{"compound": "NaYRuH₆", "space_group": "F-43m, #216", "method": "DFT-LDA", "calculated bandgap energy [eV]": 2.4}
{"compound": "Mg₂AlTaO₆", "space_group": "Fm-3m, #225", "method": "HSEsol", "calculated bandgap energy [eV]": 3.0}
{"compound": "titanium(IV) oxide(B)", "space_group": "C2/m, #12", "experiment": "band gap 3.0 eV (TiO2 (B), n-type)", "method": "GGA-PBEsol", "calculated bandgap energy [eV]": 2.8}
{"compound": "InAl₂As₃", "space_group": "Imm2, #44", "system": "pressurized to 2 GPa", "method": "SCAN", "calculated bandgap energy [eV]": 1.6}
{"compound": "InGa₆P₇", "space_group": "R3m, #160", "system": "+2% biaxial strain in (0001), no Poisson relaxation", "method": "DSH+SOC", "calculated bandgap energy [eV]": 1.9}
{"compound": "Cd₆Se₃Te₂S", "space_group": "P31m, #157", "method": "rSCAN", "calculated bandgap energy [eV]": 1.0}
{"compound": "Rb₂CaCd₂Te₄", "space_group": "C2/m, #12", "method": "DD-PBE0", "calculated bandgap energy [eV]": 2.4}
{"compound": "BNT (NaBiTi₂O₆)", "space_group": "R3, #146", "system": "same cell size and shape as NaBiHf₂O₆", "experiment": "unstrained NaBiTi2O6 (alloy, R3c): band gap 3.26 eV (diffuse reflectance)", "method": "PBEsol+DMFT", "calculated bandgap energy [eV]": 3.5}
{"compound": "Al2Te5", "space_group": "I4/m", "system": "on the lattice of In2Te5", "method": "PBE0-1/3", "calculated bandgap energy [eV]": 2.9}
{"compound": "Sc₂InAl₂N₅", "space_group": "C2/m, #12", "system": "(001) plane strained biaxially by +1%", "method": "HISS", "calculated bandgap energy [eV]": 3.6}
{"compound": "RuZn2Pd", "space_group": "Cmmm", "method": "HSE", "calculated bandgap energy [eV]": 0.0}
{"compound": "SrCaRu₂Si₂", "space_group": "P4mm, #99", "method": "HSEsol", "calculated bandgap energy [eV]": 0.0}
{"compound": "AlBN₂", "space_group": "P3m1, #156", "system": "pressurized to 6 GPa", "method": "DFT-LDA", "calculated bandgap energy [eV]": 4.1}
{"compound": "NaAg3Sr2S4", "space_group": "Cm", "method": "GGA-PBEsol", "calculated bandgap energy [eV]": 1.1}
{"compound": "WSiO₄", "space_group": "I4₁md, #109", "method": "SOGGA", "calculated bandgap energy [eV]": 0.3}
{"compound": "copper germanium telluride (Cu₂GeTe₃)", "space_group": "Imm2, #44", "method": "DFT-LDA", "calculated bandgap energy [eV]": 0.0}
{"compound": "Al₃GaC₂O₂", "space_group": "Fmm2, #42", "method": "HISS", "calculated bandgap energy [eV]": 2.5}
{"compound": "NaO2Cl", "space_group": "Cmcm", "method": "HSE", "calculated bandgap energy [eV]": 4.0}
{"compound": "Ti₃Fe₂Ga", "space_group": "P4/mmm, #123", "method": "HSE", "calculated bandgap energy [eV]": 0.0}
{"compound": "thallium(I) hexafluoroantimonate (TlSbF₆)", "space_group": "R-3, #148", "method": "DD-RSH-CAM", "calculated bandgap energy [eV]": 7.8}
{"compound": "CsRbNaAlH6", "space_group": "F-43m", "method": "HISS", "calculated bandgap energy [eV]": 3.8}
{"compound": "Ga₂Al₂Te₅Se", "space_group": "Cm, #8", "method": "HSE06+D3(BJ)", "calculated bandgap energy [eV]": 1.2}
{"compound": "cadmium tin diarsenide (CdSnAs₂)", "space_group": "P-4m2, #115", "system": "(001) plane strained biaxially by -1.2%", "experiment": "unstrained CdSnAs2 (chalcopyrite, I-42d): band gap 0.26 eV", "method": "HSE", "calculated bandgap energy [eV]": 0.0}
{"compound": "Cd₄Hg₂STe₅", "space_group": "P3m1, #156", "system": "(0001) plane strained biaxially by +2%", "method": "HSE", "calculated bandgap energy [eV]": 0.5}
{"compound": "Sr₂CrTaO₆", "space_group": "I4/m, #87", "method": "HSE", "remark": "not the ground state", "calculated bandgap energy [eV]": 3.8}
{"compound": "SrAl₂C₂", "space_group": "P-3m1, #164", "method": "HSE", "calculated bandgap energy [eV]": 1.1}
{"compound": "GaSb₂O₄Br", "space_group": "P4/mmm, #123", "system": "same cell size and shape as InSb₂O₄Br", "method": "r2SCAN+D4", "calculated bandgap energy [eV]": 1.3}
{"compound": "ScTaN₂O", "space_group": "Pmc2₁, #26", "method": "HISS+SOC", "calculated bandgap energy [eV]": 3.0}
{"compound": "InGaAs₂O₈", "space_group": "P-1, #2", "system": "same cell size and shape as InGaSb₂O₈", "method": "HSE", "calculated bandgap energy [eV]": 1.4}
{"compound": "Rb2Ag2ThO4", "space_group": "C2/m", "system": "on the lattice of Rb2Na2ThO4", "method": "HSE", "calculated bandgap energy [eV]": 2.5}
{"compound": "2H-tantalum(IV) selenide", "system": "+1.6% [1-100] uniaxial strain, lateral dimensions fixed", "experiment": "unstrained TaSe2 (P63/mmc): band gap 0 eV (a metal, no gap)", "method": "HSE06+D3(BJ)", "calculated bandgap energy [eV]": 0.0}
{"compound": "Ga₇As₅Sb₂", "space_group": "I-4m2, #119", "method": "CAM-B3LYP", "remark": "doubtful: the k-mesh, or the interpolation on it, may be too coarse", "calculated bandgap energy [eV]": 4.6}